Calculated properties

Formula	Symmetry	Case	Functional	Remark	Result	experiment
L12 PtNi3	Pm-3m	+2.4% shear strain between [110] and [001]	DFT-LDA	-	density of electronic states g(E) within roughly 0.2 eV on either side of the Fermi level 1.661 states/eV per atom; Fermi velocity averaged over the Fermi surface 2.511 10⁵ m/s; spin polarization near the Fermi level -55.36 %; maximum atom-resolved spin moment 0.624 μB; E<sub>strained</sub> − E<sub>unstrained</sub> 3.309 meV per atom; shear stress 3.683 GPa	-
α-MoB2	P6/mmm	+3% biaxial strain in the (11-20) plane, other dimensions held	WC	-	density of electronic states g(E) within roughly 0.2 eV on either side of the Fermi level 0.534 states/eV per atom; Fermi velocity averaged over the Fermi surface 5.994 10⁵ m/s; E<sub>strained</sub> − E<sub>unstrained</sub> 33.65 meV per atom; average in-plane stress (tensile positive) 19.45 GPa	-
CaLaZn	I4mm	-	r²SCAN	-	density of electronic states g(E) within roughly 0.2 eV on either side of the Fermi level 0.854 states/eV per atom; Fermi velocity averaged over the Fermi surface 2.843 10⁵ m/s	-
Ca<sub>2</sub>Rh<sub>3</sub>P	R-3m	-	DFT-LDA	-	density of electronic states g(E) within roughly 0.2 eV on either side of the Fermi level 0.513 states/eV per atom	-
Y2ScInP4	I-4m2	-	r²SCAN	-	density of electronic states g(E) within roughly 0.2 eV on either side of the Fermi level 0.058 states/eV per atom	-
CrMoB<sub>2</sub>	Amm2	-	MS2	-	density of electronic states g(E) within roughly 0.2 eV on either side of the Fermi level 0.512 states/eV per atom; Fermi velocity averaged over the Fermi surface 4.413 10⁵ m/s	-
Ti<sub>2</sub>AlC	R3m	on the lattice of Ti2GaC	HSE	-	density of electronic states g(E) within roughly 0.2 eV on either side of the Fermi level 0.233 states/eV per atom; Fermi velocity averaged over the Fermi surface 5.721 10⁵ m/s	-
Rh5Fe	P4/mmm	at 5 GPa	GGA-PBEsol	not the ground state	density of electronic states g(E) within roughly 0.2 eV on either side of the Fermi level 1.248 states/eV per atom; spin polarization near the Fermi level 3.88 %; maximum atom-resolved spin moment 2.309 μB; μ<sub>orb</sub> of the most magnetic element 0.058 μB	-
Co<sub>3</sub>Mn	P-6m2	on the lattice of Co3Pt	r2SCAN+rVV10	-	density of electronic states g(E) within roughly 0.2 eV on either side of the Fermi level 0.911 states/eV per atom; Fermi velocity averaged over the Fermi surface 2.730 10⁵ m/s; spin polarization near the Fermi level -68.18 %; maximum atom-resolved spin moment 3.578 μB	unstrained Co0.75Mn0.25 (alloy, Fm-3m): ordered moment 0.6 μB (for Co, average moment)
Pt2Al3	P-3m1	+2.4% uniaxial strain along [0001]	SCAN	-	density of electronic states g(E) within roughly 0.2 eV on either side of the Fermi level 0.163 states/eV per atom	-
MnPd<sub>2</sub>Ga	Fm-3m	-	DFT-LDA	-	density of electronic states g(E) within roughly 0.2 eV on either side of the Fermi level 0.517 states/eV per atom; Fermi velocity averaged over the Fermi surface 5.602 10⁵ m/s; spin polarization near the Fermi level -23.77 %; maximum atom-resolved spin moment 3.529 μB	-
SrTi2HfO6	P4/mmm	-	optB88-vdW	-	density of electronic states g(E) within roughly 0.2 eV on either side of the Fermi level 0.484 states/eV per atom	-
TiIr<sub>2</sub>Ga	Fm-3m	-	AM05+SOC	-	density of electronic states g(E) within roughly 0.2 eV on either side of the Fermi level 1.148 states/eV per atom	-
Sn4HgSeTe4	I4mm	+4.5% shear strain between [110] and [001]	GGA-PBEsol	-	density of electronic states g(E) within roughly 0.2 eV on either side of the Fermi level 0.292 states/eV per atom; E<sub>strained</sub> − E<sub>unstrained</sub> 0.238 meV per atom; shear stress 0.254 GPa	-
Mn<sub>4</sub>GaTl	Cmmm	-	r²SCAN	-	density of electronic states g(E) within roughly 0.2 eV on either side of the Fermi level 0.993 states/eV per atom	-
ScPt<sub>2</sub>Cd	P4/mmm	at 5 GPa	SCAN	-	density of electronic states g(E) within roughly 0.2 eV on either side of the Fermi level 0.245 states/eV per atom; Fermi velocity averaged over the Fermi surface 8.599 10⁵ m/s	-
HfZrTaSe<sub>6</sub>	Cm	-	r²SCAN	-	density of electronic states g(E) within roughly 0.2 eV on either side of the Fermi level 0.321 states/eV per atom	-
TiNbRu<sub>3</sub>Al<sub>3</sub>	Pmm2	-	BLYP	-	density of electronic states g(E) within roughly 0.2 eV on either side of the Fermi level 0.742 states/eV per atom	-
MgGe<sub>2</sub>	R-3m	-	GGA-PBEsol	-	density of electronic states g(E) within roughly 0.2 eV on either side of the Fermi level 0.266 states/eV per atom; Fermi velocity averaged over the Fermi surface 7.894 10⁵ m/s; Voigt–Reuss–Hill shear modulus 28.60 GPa; modulus of elasticity (Hill average) 73.34 GPa; C<sub>11</sub> 103.4 GPa; C<sub>12</sub> 32.33 GPa	-
MoIr5Si4	P4/mmm	-	MS-B86bl	-	density of electronic states g(E) within roughly 0.2 eV on either side of the Fermi level 0.412 states/eV per atom	-
Zr<sub>4</sub>Mg	C2/m	-	SOGGA	-	density of electronic states g(E) within roughly 0.2 eV on either side of the Fermi level 1.121 states/eV per atom	-
FeRhNi<sub>4</sub>	Amm2	-	mBEEF	-	density of electronic states g(E) within roughly 0.2 eV on either side of the Fermi level 0.564 states/eV per atom; spin polarization near the Fermi level -56.14 %; maximum atom-resolved spin moment 3.151 μB	-
VClBr<sub>3</sub>	Pmn2<sub>1</sub>	at 2 GPa	rev-vdW-DF2	-	density of electronic states g(E) within roughly 0.2 eV on either side of the Fermi level 0.876 states/eV per atom; spin polarization near the Fermi level 100 %; maximum atom-resolved spin moment 1.006 μB	-
Cr2ZnC	R-3m	-	r²SCAN	-	density of electronic states g(E) within roughly 0.2 eV on either side of the Fermi level 0.882 states/eV per atom; Fermi velocity averaged over the Fermi surface 2.697 10⁵ m/s	-
Nb3Si2	P4/mbm	-1% biaxial strain in the (110) plane	MN15-L	-	density of electronic states g(E) within roughly 0.2 eV on either side of the Fermi level 0.651 states/eV per atom	-
HfTaS2Se2	-	ultrathin sheet	DFT-LDA	-	density of electronic states g(E) within roughly 0.2 eV on either side of the Fermi level 0.321 states/eV per atom	-
NiAs-type AuSn	-	-	r2SCAN-L	-	density of electronic states g(E) within roughly 0.2 eV on either side of the Fermi level 0.339 states/eV per atom; Fermi velocity averaged over the Fermi surface 11.31 10⁵ m/s	-
ZnLa<sub>2</sub>C<sub>2</sub>	I4/mmm	-	HSE	-	density of electronic states g(E) within roughly 0.2 eV on either side of the Fermi level 0.200 states/eV per atom	-
UPd2Sn3	P6/mmm	-	MS0	not the ground state	density of electronic states g(E) within roughly 0.2 eV on either side of the Fermi level 0.881 states/eV per atom; spin polarization near the Fermi level 50.63 %; maximum atom-resolved spin moment 2.698 μB	-
Co<sub>2</sub>ZrSi<sub>2</sub>	I4/mmm	-2% uniaxial strain along [100]	r²SCAN	-	density of electronic states g(E) within roughly 0.2 eV on either side of the Fermi level 0.424 states/eV per atom; E<sub>strained</sub> − E<sub>unstrained</sub> 4.640 meV per atom; uniaxial stress (+ tensile, − compressive) -5.613 GPa	-
Cr5Ru3	Cmmm	-	DFT-LDA	-	density of electronic states g(E) within roughly 0.2 eV on either side of the Fermi level 0.953 states/eV per atom; maximum atom-resolved spin moment 0.087 μB	-
zincblende HfN	-	-	vdW-DF-cx	-	density of electronic states g(E) within roughly 0.2 eV on either side of the Fermi level 0.321 states/eV per atom	-